Y3CuSi2Al3 (space group P-62m), in the Y3CuGa2Al3 lattice by DFT-HSE06 → theoretical band-gap energy 0.00 eV
Mg2Zn2S3Se (space group P3m1) by DFT-PBEsol → ΔEf -1.07 eV atom⁻¹
TaS2IBr (space group P-1) by vdW-DF3-opt2 → ΔEf -0.96 eV atom⁻¹
2H-CuAlO2, -4.5% strain applied along the [1-100] axis by DFT-r2SCAN → average transverse strain 0.850 %
Sc3TaN4 (space group Cmmm) by DFT-HSE06 (remark: doubtful: it includes the strain energy of another functional's geometry) → ΔEf -1.90 eV atom⁻¹
Mn5W (space group C2/m) by DFT-PBEsol (remark: without LO-TO splitting) → highest-frequency Γ mode without LO–TO splitting 290 1/cm
CsNaBr2 (space group R-3m), at 3 GPa by SG4 → theoretical Eg (direct) 4.249 eV
KCaAs (space group P4/nmm) by PET-MAD-S 1.6 (machine-learned potential) → Voigt–Reuss–Hill shear modulus 11.84 GPa, Young's modulus (Voigt–Reuss–Hill average) 30.54 GPa, second-order elastic constant C11 51.41 GPa, second-order elastic constant C12 2.25 GPa, second-order elastic constant C13 18.01 GPa, second-order elastic constant C33 38.52 GPa
Nb6As5P (space group P-62m), in the Mo6As5P lattice by DFT-r2SCAN (remark: without LO-TO splitting) → highest-frequency Γ mode without LO–TO splitting 400 1/cm
NiAs-type AuSn, -0.5% strain applied along the [0001] axis by DFT-PBEsol (remark: without LO-TO splitting) → highest-frequency Γ mode without LO–TO splitting 168 1/cm
MgHfBi (space group P4/nmm) by DFT-HSE06 (remark: without LO-TO splitting) → highest-frequency Γ mode without LO–TO splitting 232 1/cm
Co2GaAl (space group Fm-3m) by DFT-r2SCAN → resistivity ρ at 300 K 4.9 uOhm cm
YZrSn (space group P4/nmm) by DFT-PBEsol → volume per atom 25.3 Å³/atom
Al4S4IClBr2 (space group P1) by DFT (LDA) (remark: doubtful: it includes the strain energy of another functional's geometry) → mixing energy relative to Al2S2ClBr and Al2S2IBr in the Cm structure -1.257 meV/atom
Mg2CdO3 (space group P-3m1), at a pressure of 4 GPa by DFT-r2SCAN (remark: without LO-TO splitting) → highest-frequency Γ mode without LO–TO splitting 620 1/cm
ZrNi6Al (space group P4/mmm), at a pressure of 4 GPa by WC → DOS within ~0.2 eV of EF 0.733 states/eV per atom
NiAuBi2 (space group P-3m1), in the NiAuSn2 lattice by PET-OMat-S (machine-learned potential) (remark: without LO-TO splitting) → highest-frequency Γ mode without LO–TO splitting 235 1/cm
K4TeSe (space group P4/mmm), in the Rb4TeSe lattice by vdW-DF3-opt2 → theoretical band-gap energy 1.66 eV
CaSc2AlO (space group P4/mmm) by DFT (LDA) → DOS within ~0.2 eV of EF 0.469 states/eV per atom
sphalerite ZnTe, +0.5% strain applied along the [111] axis by rMS-RPBEl → strain-induced change in total energy 0.278 meV/atom, uniaxial tensile stress (negative in compression) 0.518 GPa
ScGaO3 (space group R32) by r2SCAN+D3(BJ)-ATM → ΔEf -2.94 eV atom⁻¹
Ru5Ni (space group P4/mmm) by DFT-HSE06 → theoretical band-gap energy 0.00 eV
CsAgPo (space group P4/nmm), +3% biaxial strain in the (001) plane by PBEsol+D3(BJ)-ATM+SOC (remark: without LO-TO splitting) → highest-frequency Γ mode without LO–TO splitting 98 1/cm
BaLa2O3 (space group P-3m1) by MACE-MPA-0 (machine-learned potential) → volume per atom 18.2 Å³/atom
CuAgBi (space group P63mc), on the lattice of CuInBi by PET-OMAD-S (machine-learned potential) (remark: without LO-TO splitting) → highest-frequency Γ mode without LO–TO splitting 175 1/cm
In7As2Sb5 (space group R3m), -0.75% strain applied along the [11-20] axis by DFT-PBEsol → strain-induced change in total energy 0.302 meV/atom, uniaxial tensile stress (negative in compression) -0.385 GPa
NbNi3 (space group Fmmm) by DFT (LDA) → volume per atom 11.5 Å³/atom [lab value: NbNi3 (Pmmn): volume 12.32 Å³/atom (diffraction)]
HgCd4S2Se3 (space group R3m) by HISS+SOC → theoretical band-gap energy 1.40 eV
Lu2Al2GaN5 (space group R-3m) by DFT-PBEsol → frequency of the lowest Γ-point optical mode (negative values denote imaginary frequencies) 58.53 1/cm, average ε∞ 8.017, polarization-averaged long-wavelength refractive index 2.831, optical anisotropy Δn (ne − no) -0.060
Rb2Li2GeO4 (space group C2/m) by MACE-MPA-0 (machine-learned potential) → volume per atom 13.2 Å³/atom
MgSn4Se5 (space group R-3m) by r2SCAN+SOC → volume per atom 26.1 Å³/atom
Al3PAs2 (space group P3m1), +0.8% biaxial strain parallel to (0001) by PBEsol on HSE06 bands with spin–orbit coupling → 300 K electron mobility averaged over x, y and z 460.6 cm²/Vs, mean electron mobility in the plane of strain at 300 K 483.2 cm²/Vs, μe,⊥(300 K) along the strain-plane normal 415.2 cm²/Vs, orientation-averaged mobility of holes at 300 K 169.8 cm²/Vs, mean mobility of holes parallel to the strained plane at 300 K 197.2 cm²/Vs, hole mobility μ⊥ at 300 K (perpendicular to the strain plane) 115.1 cm²/Vs